First-principles data

## Al2PAs [Cm], +1.6% biaxial strain in the (001) plane
HSE06@PBE results
calculated band gap Eg: 2.12 eV

## orthorhombic Ag5PS4Cl2 [Amm2], (010) plane strained biaxially by -1.6%
HSE06@PBE results
calculated band gap Eg: 2.52 eV
measured: unstrained Ag5PS4Cl2 (Amm2): optical gap = 2.71 eV (at room temperature, by diffuse reflectance)

## monoclinic ordered W0.5Mo0.5O3 [Pm], ε_[010] = -2.4%, uniaxial
optB88-vdW results
calculated band gap Eg: 1.67 eV

## trigonal zirconium(IV) telluride [P-3m1], +1% biaxial strain in (0001), no Poisson relaxation
LDA results
calculated band gap Eg: 0.00 eV